Simulation summary

Formula, Symmetry, Case, Functional, Remark, Result, measured
calcite-type FeBO3, R-3c, -, r²SCAN+U, -, bulk modulus B0 196 GPa, "bulk modulus = 200.1 GPa (rhombohedral calcite-type, low-pressure high-spin, single crystal, 298 K, single-crystal XRD)"
Cu2PS4 (112) surface, I-4, -, the study of adsorption in HSE06+D4 (starting from r²SCAN's structures), -, sulfur adsorption energy E_ads at the HSE06-D4 level -0.31 eV, -
Th2Ge (110) surface, I4/mcm, -, DFT-r2SCAN, "on the second side of (110), O next to Th, H to Ge and Th", dissociation barrier of adsorbed H2O (r2SCAN) 0.35 eV; transition-state energy ETS for dissociative adsorption of H2O (r²SCAN) -0.556 eV, -
Ag2MgGeO4, Pc, -, DFT-HSE06, -, calculated E_gap 2.15 eV, -
In2TeS4, I4/m, -, r²SCAN+rVV10, -, density 4.51 g/cm^3; energy above the convex hull of competing phases 48 meV per atom; cohesive energy (E_coh) 3.38 eV per atom, -
YPd8 (301) surface, I4/mmm, -, RPBE, -, ΔE_H (RPBE) -0.56 eV, -
NdMnSi, P4/nmm, (001) surface, DFT-r2SCAN, -, surface energy γ 0.81 J m-2, -
ZnAl (10-17) surface, R-3m, -, DFT-r2SCAN, -, WF 4.11 eV, -